compound, symmetry, case, measured, theory, remark, result
WZ AlAs, -, 4 GPa, AlAs (F-43m) at ambient pressure: smallest direct gap 3.1 eV, HSE03, -, theoretical direct band gap 2.523 eV
V₂Nb₃N₅, "P6̄m2, hexagonal", -, -, HSE06, -, theoretical band-gap energy 0.00 eV
CsRbAs₂H₂, "Cm, monoclinic", -, -, r²SCAN, -, ω_max(Γ) of the simulation cell 2035 cm^-1; mixing enthalpy with respect to C2/m CsAsH and C2/m RbAsH 5.367 meV atom⁻¹
Ag₂SiSTe₂, "Cmc2₁, orthorhombic", -, -, r²SCAN, -, average electron effective mass 0.17 m₀
Sr2GeO4, P21/m, -, -, HSE06, -, cell volume per atom 15.9 Å^3/atom
TiV3C2, P3m1, on the lattice of TiTa3C2, -, PBEsol, -, electronic density of states near the Fermi level (within about 0.2 eV) 1.075 states/eV per atom; spin polarization near the Fermi level -2.67 %; highest spin moment of any atom 0.249 μB; orientationally averaged unscreened plasma frequency 2.047 eV; basal-plane Drude plasma energy ħω_p 1.891 eV; unscreened plasma frequency along c 2.328 eV
2H-ZnS, -, -, volume 19.81 Å³/atom (diffraction), PBEsol, -, cell volume per atom 19.2 Å^3/atom
Ca₂Ni₄B₄ON, "Cmmm, orthorhombic", -, -, PET-OMat-S (machine-learned potential), -, modulus of rigidity (Hill average) 82.80 GPa; E_Hill 211.9 GPa; polycrystalline Poisson's ratio ν (Hill average) 0.280; polycrystalline longitudinal elastic wave velocity vl 7.262 km/s; transverse sound velocity vt of the polycrystalline aggregate 4.016 km/s; θD from the mean sound velocity 609.1 K
BaPdO₃, "Pm3̄m, cubic", -, -, HSE06, -, electronic density of states near the Fermi level (within about 0.2 eV) 0.318 states/eV per atom
NbTe₂Br₂, "P1̄, triclinic", -, -, r2SCAN+D3(BJ), -, lowest zone-centre optic mode frequency (negative when imaginary) 57.10 cm^-1
Y₂CuGa, "Fm3̄m, cubic", -, -, HSE06, -, bulk modulus B 70 GPa
Sn₆Si₅Ge, "Cm, monoclinic", -, -, r²SCAN, -, cell volume per atom 27.3 Å^3/atom
NbRu₂RhAl₂, "P4mm, tetragonal", -, -, PET-OMat-S (machine-learned potential), -, lowest zone-centre optic mode frequency (negative when imaginary) 105.5 cm^-1
B₃PAsSb, "P3m1, trigonal", +0.8% uniaxial deformation along [0001], -, PBEsol, -, E_strain 0.891 meV atom⁻¹; applied uniaxial stress (σ > 0 for tension) 2.499 GPa
Fe6Al3VSi2, Cmmm, -, -, OFR2, -, cell volume per atom 10.9 Å^3/atom
ScFeO₃, "Amm2, orthorhombic", -, "ScFeO3 (R3c): ordered moment 3.71 μB (for Fe, 5 K, neutron powder diffraction)", HSEsol, not the ground state, highest spin moment of any atom 3.986 μB
WTeO₆, "R3̄, rhombohedral", -, -, r²SCAN, -, lowest zone-centre optic mode frequency (negative when imaginary) 182.0 cm^-1; mean electronic dielectric constant ε∞ 5.315; directionally averaged long-wavelength refractive index 2.305; refractive index difference ne − no 0.059
InAl₂PAs₂, "I4̄m2, tetragonal", -, -, GW (G₀W₀@PBE), -, theoretical direct band gap 1.970 eV
β-brass (CuZn), -, -, volume 12.77 Å³/atom (diffraction), rev-vdW-DF2, -, cell volume per atom 12.8 Å^3/atom
Ge₄S₇Te, "Pm, monoclinic", -, -, vdW-DF3-opt1, -, electronic density of states near the Fermi level (within about 0.4 eV) 0.227 states/eV per atom
SrCaS₂O₈, "P3̄m1, trigonal", -, -, r²SCAN, -, E_form -2.37 eV/atom
ScPtPd₂, "P4/mmm, tetragonal", 15 GPa, -, r²SCAN, -, a-axis lattice constant 3.893 Å; cell parameter along the c axis 3.860 Å; mass per unit volume 12.85 g/cc; average nearest-neighbor distance 2.741 Å; minimum first-shell coordination distance d_min of Sc 2.741 Å; distance from Sc to its farthest first-shell neighbor 2.753 Å
TaNiCu₄, "F4̄3m, cubic", -, -, r2SCAN+rVV10, -, electronic density of states near the Fermi level (within about 0.2 eV) 0.611 states/eV per atom
MgZn2O3, Imm2, -, -, PBEsol on HSE06 bands with spin–orbit coupling, -, electron mobility averaged over all directions at 300 K 222.4 cm²/(V s)
211 MAX phase Hf₂AlC, -, -, -, SevenNet-0 (machine-learned potential), -, E_form -0.73 eV/atom
Mg₂NiAu, "Fm3̄m, cubic", -, -, LDA (VWN), -, electronic density of states near the Fermi level (within about 0.2 eV) 0.419 states/eV per atom; Fermi velocity averaged over the Fermi surface 8.203 10⁵ m/s
SrCaAl₂Si₂O₈F₂, "C2, monoclinic", "(010) plane strained biaxially by -2.25%, remaining dimensions unchanged", -, PBEsol, -, E_strain 10.92 meV atom⁻¹; average in-plane stress (σxx + σyy)/2 (tensile > 0) -7.374 GPa
Sc₂CH₂, "P3̄m1, trigonal", "(0001) plane strained biaxially by +1%, remaining dimensions unchanged", -, r²SCAN, -, electronic density of states near the Fermi level (within about 0.2 eV) 0.116 states/eV per atom; E_strain 2.175 meV atom⁻¹; average in-plane stress (σxx + σyy)/2 (tensile > 0) 3.152 GPa
MgRuIrGa, "F4̄3m, cubic", -, -, r²SCAN, -, mass per unit volume 11.45 g/cc; average nearest-neighbor distance 2.632 Å; a-axis lattice constant 6.079 Å; mean distance d_avg of the 8 nearest atoms from the Ga site 2.632 Å
Sr₂Ca₂AsS₂Cl, "Imm2, orthorhombic", -, -, PBEsol, -, theoretical direct band gap 0.966 eV
TaWV2P4, Fmm2, -, -, r2SCAN+SOC, -, cell volume per atom 14.2 Å^3/atom
Ag₈SeF₆, "R3̄, rhombohedral", -, -, PBEsol, -, E_form -0.75 eV/atom